Calculated properties

Task: estimate the LAK result for CaFeSi$_{2}$O$_{6}$ in C2/c, #15 (ferromagnetic order) (remark: doubtful: the gap is so narrow that the bands may be crossed or inverted).
Answer: computed band gap 0.02 eV

Task: estimate the r2SCAN+rVV10 result for ZrSnSe$_{2}$Te$_{2}$ in P$\bar{3}$m1, #164.
Answer: computed band gap 0.00 eV

Task: estimate the PBEsol+DMFT result for Ge$_{3}$NbO$_{8}$ in Cmmm, #65.
Answer: computed band gap 0.00 eV

Task: estimate the LC-ωPBE result for InGa$_{3}$SbAs$_{3}$ in P1, #1.
Answer: computed band gap 5.04 eV

Task: estimate the OFR2 result for InSb4Te7 in P-3m1 (+1.6% biaxial strain in the (0001) plane, other dimensions held).
Answer: computed band gap 0.00 eV

Task: estimate the evGW0@r2SCAN result for C5H4Br2OS2 in C2/c (at 4 GPa).
Answer: computed band gap 3.95 eV

Q: What does MGGAC give for PbAg$_{2}$SnS$_{4}$ in I222, #23 (in the unit cell of CaAg$_{2}$SnS$_{4}$)?
A: The computed band gap is 1.42 eV.

Q: What does PBEsol give for half-Heusler ErNiSb in F$\bar{4}$3m, #216 (-1% isotropic strain within the (110) plane)?
A: The computed band gap is 0.00 eV.

Experiment gives BaTiSe3 (P63/mmc) a band gap of 0.2 eV (polarised FTIR transmission).
Task: estimate the WC result for BaNiO3-type barium titanium selenide.
Answer: computed band gap 0.00 eV

Task: estimate the HISS+SOC result for Cu$_{2}$HgGeSeS$_{2}$Te in Cm, #8 (in the unit cell of Cu$_{2}$HgSiSeS$_{2}$Te).
Answer: computed band gap 1.07 eV

Task: estimate the DD-RSH-CAM result for strontium dioxide (SrO$_{2}$) in I4/mmm, #139 (12 GPa).
Answer: computed band gap 6.47 eV

Task: estimate the HSE06 result for Zr$_{3}$Pd$_{4}$Si$_{4}$ in Immm, #71.
Answer: computed band gap 0.00 eV

Task: estimate the HSE06 result for Rb$_{2}$AgYF$_{6}$ in Fm$\bar{3}$m, #225 (in the unit cell of Rb$_{2}$KYF$_{6}$).
Answer: computed band gap 4.97 eV

Q: What does PBEsol+DMFT give for MoCo$_{3}$ in I4/mmm, #139?
A: The computed band gap is 0.00 eV.

Q: What does HSE06 give for ZnNi5 in Cmmm (-3% uniaxial strain along [100])?
A: The computed band gap is 0.00 eV.

Q: What does DD-RSH-CAM give for lithium hexahydridoplatinate(IV) (Li$_{2}$PtH$_{6}$) in Fm$\bar{3}$m, #225 (ε_[110] = +2%, uniaxial)?
A: The computed band gap is 4.61 eV.

Task: estimate the MN12-SX result for C$_{4}$H$_{8}$N$_{3}$O$_{4}$P in P1, #1.
Answer: computed band gap 4.66 eV

Task: estimate the HSE06 result for IrCs2Cl2Br4 in I4/mmm, no. 139 (remark: doubtful).
Answer: computed band gap 0.87 eV

Task: estimate the r2SCAN result for LaIr2GeSi in I4mm.
Answer: computed band gap 0.00 eV

Task: estimate the PBEsol+SOC result for LaCu2O4 in I41/a.
Answer: computed band gap 0.00 eV

Task: estimate the HISS result for DyAgCu$_{4}$ in F$\bar{4}$3m, #216.
Answer: computed band gap 0.00 eV

Task: estimate the HSE06 result for UNi5Si3 in P4/mmm.
Answer: computed band gap 0.00 eV

Task: estimate the PBEsol result for Ge$_{7}$Si in P$\bar{4}$m2, #115 (-1.6% isotropic strain within the (001) plane) (remark: doubtful: the gap is so narrow that the bands may be crossed or inverted).
Answer: computed band gap 0.14 eV

Task: estimate the LDA result for MgIn$_{2}$GeN$_{4}$ in I$\bar{4}$2m, #121.
Answer: computed band gap 0.84 eV

Q: What does TPSSh give for CdGaAlSe2TeS in P1?
A: The computed band gap is 2.26 eV.

Q: What does PBEsol+D3 give for Ga$_{2}$AlP$_{3}$ in Cm, #8?
A: The computed band gap is 1.47 eV.

Q: What does MN15 give for ScPS4 in P-1 (-0.75% biaxial strain in the (001) plane)?
A: The computed band gap is 4.50 eV.

Q: What does PBE0 give for LiPO$_{2}$ in P2$_{1}$/m, #11?
A: The computed band gap is 5.53 eV.

Task: estimate the PBEsol result for Si$_{2}$Te$_{5}$ in C2/m, #12 (remark: doubtful: it relaxed to a cell whose proportions differ from the given one's by over 8%).
Answer: computed band gap 0.00 eV

Task: estimate the SOGGA result for Hg$_{3}$ZnSe$_{4}$ in Amm2, #38.
Answer: computed band gap 0.00 eV

Q: What does r2SCAN+rVV10 give for TaPt$_{2}$Al$_{5}$ in I4/mmm, #139?
A: The computed band gap is 0.00 eV.

Q: What does HSE06 give for BaMgSeSO$_{8}$ in R3, #146 (5 GPa)?
A: The computed band gap is 6.65 eV.